DFT results

When Ca₂SiAl (Cmcm, #63) is calculated with PBEsol, the lowest optical phonon at the zone centre (negative if imaginary) is 123.3 cm⁻¹, the electron-phonon coupling constant λ is 0.514 and the electrons' mean free path at 300 K is 4.685 nm. We ran r2SCAN on Mn2CoSn (F-43m) (+2% biaxial strain in the (111) plane, other dimensions held) and found that its lowest optical phonon at the zone centre (negative if imaginary) is 118.3 cm⁻¹. We ran PET-MAD-S 1.6 (machine-learned potential) on Ti₂HfC₃ (P3̄m1, #164) and found that its lowest optical phonon at the zone centre (negative if imaginary) is 117.5 cm⁻¹. When Zn₃CdSe₄ (R3m, #160) is calculated with PBEsol, the lowest optical phonon at the zone centre (negative if imaginary) is 33.04 cm⁻¹. When Ga₈P₅Sb₃ (Pm, #6) is calculated with PET-OMAD-S (machine-learned potential), the lowest optical phonon at the zone centre (negative if imaginary) is 38.54 cm⁻¹. We ran r2SCAN on Cu₃AgPt (R3m, #160) (on the lattice of NiAgCu3) and found that its lowest optical phonon at the zone centre (negative if imaginary) is 54.98 cm⁻¹. When AgCu₅Si (P4/mmm, #123) is calculated with HISS (remark: doubtful: it relaxed to a cell whose proportions differ from the given one's by over 8%), the lowest optical phonon at the zone centre (negative if imaginary) is 52.72 cm⁻¹. We ran MACE-MPA-0 (machine-learned potential) on Y2RuZn (P4/mmm) and found that its lowest optical phonon at the zone centre (negative if imaginary) is 86.75 cm⁻¹. We ran PBEsol on TiGeO₄ (I4̄m2, #119) (+1% biaxial strain in the (001) plane) and found that its lowest optical phonon at the zone centre (negative if imaginary) is 181.5 cm⁻¹, its mean lattice thermal conductivity at 300 K is 18.87 W/(m K), its lattice thermal conductivity across the c axis at 300 K is 20.57 W/(m K), its lattice thermal conductivity along the c axis at 300 K is 15.46 W/(m K) and its mean lattice thermal conductivity at 300 K with a single isotope of each element is 19.15 W/(m K). When InNaS (Cmcm, #63) is calculated with PET-MAD-S 1.6 (machine-learned potential), the lowest optical phonon at the zone centre (negative if imaginary) is 56.32 cm⁻¹. When GaPtPdTi (F4̄3m, #216) (on the lattice of TiPdNiGa) is calculated with MACE-MPA-0 (machine-learned potential), the lowest optical phonon at the zone centre (negative if imaginary) is 120.4 cm⁻¹. When Zn₂AgCuRb₂Se₄ (C2/m, #12) (-1.6% uniaxial strain along [100]) is calculated with r2SCAN, the lowest optical phonon at the zone centre (negative if imaginary) is 23.45 cm⁻¹, the mean electronic relative permittivity is 5.042 and the long-wavelength refractive index (mean over directions) is 2.245. When YSbO₃ (R3m, #160) (at 1.5 GPa) is calculated with LDA, the lowest optical phonon at the zone centre (negative if imaginary) is 120.1 cm⁻¹, the mean electronic relative permittivity is 4.237, the long-wavelength refractive index (mean over directions) is 2.058 and the birefringence (extraordinary less ordinary index) is -0.081. We ran r2SCAN+rVV10 on Pt₂Hf₃SSe₉ (P3m1, #156) (+1% uniaxial strain along [1-100], other dimensions held) and found that its lowest optical phonon at the zone centre (negative if imaginary) is 12.19 cm⁻¹. When BSeF (Amm2) is calculated with r2SCAN+D3(BJ), the lowest optical phonon at the zone centre (negative if imaginary) is 73.15 cm⁻¹. We ran HISS on Au₅Pt (Cmmm, #65) (-3.6% biaxial strain in the (100) plane) and found that its lowest optical phonon at the zone centre (negative if imaginary) is 66.54 cm⁻¹. We ran PET-OMAD-S (machine-learned potential) on CaAgAs (I4/mmm) (on the lattice of CaLiAs) and found that its lowest optical phonon at the zone centre (negative if imaginary) is 77.06 cm⁻¹. We ran SevenNet-l3i5+D3(BJ) (machine-learned potential) on AgCd2InS4 (I-42m) (at 3 GPa) and found that its lowest optical phonon at the zone centre (negative if imaginary) is 27.94 cm⁻¹. In experiments on unstrained CaF2 (Fm-3m), the thermal conductivity is 9.71 W/(m K) (298 K) and the thermal conductivity is 9.7 W/(m K) (295 K, two-strip method). In experiments on unstrained CaF2 (cubic, Fm-3m), the thermal conductivity is 9.71 W/(m K) (single crystal, 309 K). We ran PBEsol on fluorite calcium fluoride (-2.25% uniaxial strain along [111]) and found that its lowest optical phonon at the zone centre (negative if imaginary) is 249.3 cm⁻¹, its mean lattice thermal conductivity at 300 K is 9.746 W/(m K), its lattice thermal conductivity across the c axis at 300 K is 9.292 W/(m K), its lattice thermal conductivity along the c axis at 300 K is 10.65 W/(m K) and its mean lattice thermal conductivity at 300 K with a single isotope of each element is 9.796 W/(m K). When Ni₃RuLu₂ (R3̄m, #166) is calculated with r2SCAN, the lowest optical phonon at the zone centre (negative if imaginary) is 97.57 cm⁻¹. We ran PBEsol on IrZrLiSi (F4̄3m, #216) and found that its lowest optical phonon at the zone centre (negative if imaginary) is 193.7 cm⁻¹, its mean lattice thermal conductivity at 300 K is 9.636 W/(m K) and its mean lattice thermal conductivity at 300 K with a single isotope of each element is 9.844 W/(m K). When CsGaTe2 (C2) is calculated with r2SCAN, the lowest optical phonon at the zone centre (negative if imaginary) is 19.29 cm⁻¹, the mean electronic relative permittivity is 4.169 and the long-wavelength refractive index (mean over directions) is 2.042. When Au₃CaSr₂Si₆ (C2/m, #12) (on the lattice of Sr2CaPd3Si6) is calculated with r2SCAN (remark: doubtful: it relaxed to a cell whose proportions differ from the given one's by over 8%), the lowest optical phonon at the zone centre (negative if imaginary) is 50.94 cm⁻¹. We ran PET-OMat-S (machine-learned potential) on Ti3RePt2 (P4/mmm) and found that its lowest optical phonon at the zone centre (negative if imaginary) is 75.51 cm⁻¹. When Pd₄Ag₄Ge (I4/mmm, #139) (on the lattice of Cu4Ag4Ge) is calculated with MACE-MPA-0 (machine-learned potential), the lowest optical phonon at the zone centre (negative if imaginary) is 85.17 cm⁻¹. When Ti2TaMo3 (Cmmm) (+2% uniaxial strain along [100]) is calculated with PET-OMAD-S (machine-learned potential), the lowest optical phonon at the zone centre (negative if imaginary) is 118.0 cm⁻¹. When Ni₃Fe₂Mn (P2/m, #10) is calculated with PET-OMat-S (machine-learned potential), the lowest optical phonon at the zone centre (negative if imaginary) is 112.8 cm⁻¹. When SnMg₄Se₂Te₃ (R3m, #160) is calculated with PBEsol, the lowest optical phonon at the zone centre (negative if imaginary) is 46.83 cm⁻¹. When MgBa₂S₂I₂ (I4/mmm, #139) is calculated with PET-OMat-S+D3(BJ) (machine-learned potential), the lowest optical phonon at the zone centre (negative if imaginary) is 53.76 cm⁻¹, the mean lattice thermal conductivity at 300 K is 1.641 W/(m K), the lattice thermal conductivity across the c axis at 300 K is 2.113 W/(m K), the lattice thermal conductivity along the c axis at 300 K is 0.698 W/(m K) and the mean lattice thermal conductivity at 300 K with a single isotope of each element is 1.663 W/(m K). When AuCuSb (F-43m) is calculated with HSE06, the lowest optical phonon at the zone centre (negative if imaginary) is 93.13 cm⁻¹. We ran PBEsol on In₂SrSe₄ (I422, #97) and found that its lowest optical phonon at the zone centre (negative if imaginary) is 42.86 cm⁻¹, its mean electronic relative permittivity is 7.369, its long-wavelength refractive index (mean over directions) is 2.715 and its birefringence (extraordinary less ordinary index) is 0.439. When Zn₂Li₂RbCsO₄ (C222, #21) (-1% uniaxial strain along [001]) is calculated with PBEsol, the lowest optical phonon at the zone centre (negative if imaginary) is 45.96 cm⁻¹, the mean electronic relative permittivity is 3.770 and the long-wavelength refractive index (mean over directions) is 1.942.